First-principles data

Crystal, Symmetry, System, Theory, Mean atomic volume [Å³/atom], lab value
hexagonal BN, -, under uniaxial strain of -1.5% in the [1-100] direction, rev-vdW-DF2, 8.8, unstrained BN (P63/mmc): volume = 9.04 Å³/atom (diffraction)
ordered AlSb0.5As0.5, P-4m2, -, LDA, 25.5, -